Computed values

Q: What does HSE12s give for cubic NaKTe (F4̄3m)?
A: The calculated band gap is 2.79 eV.

Task: estimate the PBEsol result for orthorhombic SrCaNb₂B₈ (Immm).
Answer: calculated band gap 0.00 eV

Task: estimate the HSEsol result for 2H-tungsten diselenide (P6₃/mmc).
Answer: calculated band gap 1.43 eV
In the lab, WSe2 (P63/mmc) shows a band gap of 1.2 eV (indirect).

Task: estimate the vdW-DF-C09 result for cubic CaYAgZn (F4̄3m).
Answer: calculated band gap 0.00 eV

Q: What does HSE06 give for rhombohedral LaCuO₃ (R3̄c) (-0.5% biaxial strain in the (10-10) plane) (remark: doubtful)?
A: The calculated band gap is 0.54 eV.

Q: What does HSEsol give for hexagonal Nb₄ZnSiC₂ (P6̄m2)?
A: The calculated band gap is 0.00 eV.

Q: What does r2SCAN-L give for cubic Pt₂Al (Fm3̄m) (on the lattice of Au2Al)?
A: The calculated band gap is 0.00 eV.

Q: What does OFR2 give for tetragonal ordered Cd₀.₅Hg₀.₅O (I4̄2d)?
A: The calculated band gap is 0.00 eV.

Q: What does v2-sregTM give for ZnS (P3m1)?
A: The calculated band gap is 2.34 eV.
Experiment gives ZnS (phase not stated) a band gap of 3.68 eV (300 K).

Q: What does sX-LDA give for tetragonal ordered Sc₀.₅Al₀.₅N (P4/mmm) (at 6 GPa)?
A: The calculated band gap is 1.53 eV.

Q: What does PBEsol give for cubic barium (Ba) (Im3̄m) (+3% biaxial strain in the (001) plane)?
A: The calculated band gap is 0.00 eV.
Measurements on unstrained Ba (bcc, Im-3m) find a band gap of 0 eV (a metal, no gap).

Q: What does GW (G₀W₀@r2SCAN) give for H (Pa-3) (remark: doubtful: the pseudopotential, basis or grid may have caused an error)?
A: The calculated band gap is 15.28 eV.
As measured, H2 (P63/mmc) has a band gap of 14.5 eV (vacuum-ultraviolet absorption).

Q: What does GW (G₀W₀@r2SCAN) give for orthorhombic BaCu₂HfS₄ (I222) (-1.2% uniaxial strain along [100])?
A: The calculated band gap is 2.16 eV.

Q: What does LDA give for tetragonal Nb₂Rh₂In (I4/mmm)?
A: The calculated band gap is 0.00 eV.

Task: estimate the TASK result for Pb5Se3Te2 (Immm) (at 2 GPa).
Answer: calculated band gap 1.17 eV

Q: What does HSE06 give for ZnO (P42/mmc) (remark: doubtful)?
A: The calculated band gap is 0.87 eV.
As measured, ZnO (P63mc) has a band gap of 3.37 eV (powder, 10 K, photoluminescence).

Task: estimate the CAM-B3LYP result for tetragonal Ga₂GeTe (I4̄2d) (+1% biaxial strain in the (001) plane).
Answer: calculated band gap 3.01 eV

Q: What does sX-LDA give for CdLu2SiO6 (R-3)?
A: The calculated band gap is 4.63 eV.

Task: estimate the LDA result for orthorhombic Ba₄P₂O (Cmce).
Answer: calculated band gap 0.88 eV

Q: What does BLYP give for monoclinic ordered Ga₀.₂₅Al₀.₇₅ (C2/m)?
A: The calculated band gap is 0.00 eV.

Task: estimate the r2SCAN+D3(BJ) result for AcScSeO6 (P312) (on the lattice of AcScTeO6).
Answer: calculated band gap 2.57 eV

Task: estimate the GAM result for cubic CrPb₄ (Im3̄m) (remark: not the ground state).
Answer: calculated band gap 0.00 eV

Q: What does HISS give for tetragonal HfPd₆Zn (P4/mmm) (+1.5% biaxial strain in the (001) plane)?
A: The calculated band gap is 0.00 eV.

Task: estimate the HSE06 result for rhombohedral MgHg₆Te₇ (R3m) (-0.8% uniaxial strain along [0001]).
Answer: calculated band gap 0.16 eV